Computed values

According to GGA-PBEsol, SnPb4Se5 [R-3m] (-2.4% uniaxial strain along [1-100]) has a calculated band gap Eg of 0.0 eV.

According to HSE, BaIrSiO6 [P312] (remark: doubtful) has a calculated band gap Eg of 0.9 eV.

According to MS1, Nb [Im-3m] (+1.8% shear strain between [110] and [001]) has a calculated band gap Eg of 0.0 eV. Experiment gives unstrained Nb (Im-3m) a band gap of 0 eV (a metal, no gap).

At the HSE level, CoPdAs [P4/nmm] shows a calculated band gap Eg of 0.0 eV.

According to HSE, Fr2PtF6 [Fm-3m] (on the lattice of Fr2NiF6) has a calculated band gap Eg of 5.0 eV.

According to r2SCAN+rVV10, Ni6CoSi7 [P4/mmm] (-0.5% biaxial strain in the (100) plane) has a calculated band gap Eg of 0.0 eV.

At the GGA-PBEsol level, AuPF6 [Fm-3m] shows a calculated band gap Eg of 1.2 eV.

At the HSE level, a sheet of C3NH5Cl shows a calculated band gap Eg of 5.4 eV.

According to M05-2X, K2Ga2IBr5 [P1] has a calculated band gap Eg of 3.6 eV.

According to PBEsol+DMFT, Ni2CoAuSe8 [C2/m] has a calculated band gap Eg of 0.0 eV.

According to GGA-PBEsol, HgGeBi2 [I-42d] has a calculated band gap Eg of 0.0 eV.

According to GGA-PBEsol, As2S2Te [I4/mmm] has a calculated band gap Eg of 0.0 eV.

At the TPSS level, FeAlGe [P4/nmm] shows a calculated band gap Eg of 0.0 eV.

According to GGA-PBEsol, Mg2WO5 [Cmcm] has a calculated band gap Eg of 2.4 eV.

According to r²SCAN, SrCl2 [P-3m1] has a calculated band gap Eg of 5.7 eV. As measured, SrCl2 (Fm-3m) has a band gap of 7.5 eV (Cl K and L2).

At the HSE03 level, ScFeC2 [Amm2] shows a calculated band gap Eg of 0.0 eV.

According to r2SCAN+D3(BJ), beta-vanadium(V) oxide [P21/m] (+2% biaxial strain in the (001) plane) has a calculated band gap Eg of 1.6 eV. Experiment gives unstrained V2O5 (Pmmn) a band gap of 2.23 eV.

At the HSE level, Ti3Mo5 [Imm2] shows a calculated band gap Eg of 0.0 eV.

According to evGW@r2SCAN, AgGaSO [P1] (P1 order with 55% unlike pairs) (remark: doubtful: a label or description may not fit the structure that was computed) has a calculated band gap Eg of 2.1 eV.

At the HSE level, Al8N4AsP3 [Cm] (+1.5% uniaxial strain along [010]) shows a calculated band gap Eg of 0.8 eV.

According to vdW-DF3-opt2, Sn3ZnO4 [Amm2] has a calculated band gap Eg of 0.8 eV.

According to GGA-PBEsol, CeCoSb2 [P4/nmm] (spins 90° spiral) has a calculated band gap Eg of 0.0 eV.

At the HSE level, ZnPbTe2 [P4/mmm] shows a calculated band gap Eg of 0.0 eV.

According to HISS, C4Cl3CoO4Si [R3] has a calculated band gap Eg of 6.1 eV.

According to DD-r2SCANH, NaCuSe [Cmme] (+1% biaxial strain in the (001) plane) has a calculated band gap Eg of 3.4 eV.

According to r²SCAN, Sc6AlSn [P4/mmm] has a calculated band gap Eg of 0.0 eV.

At the r²SCAN level, Ca4Bi2O [I4/mmm] (+1.5% uniaxial strain along [100], other dimensions held) shows a calculated band gap Eg of 1.2 eV.

According to r2SCAN+rVV10, MnPt2Co3 [C2/m] has a calculated band gap Eg of 0.0 eV.

According to r²SCAN, Pb8S5Se3 [Cm] (Cm order with 42% unlike pairs) has a calculated band gap Eg of 0.7 eV.

At the HSE06+D3(BJ) level, Cu4HfZrSe6 [Pm] (+1.6% uniaxial strain along [010]) shows a calculated band gap Eg of 1.2 eV.

At the HSE level, YAuZn [Pnma] shows a calculated band gap Eg of 0.0 eV.

At the HSE06+D3(BJ) level, Bi2Te3-type indium(III) telluride (+4.5% shear strain between [1-100] and [11-20]) shows a calculated band gap Eg of 0.0 eV. In the lab, unstrained In2Te3 (F-43m) shows a band gap of 1.0 eV (298 K).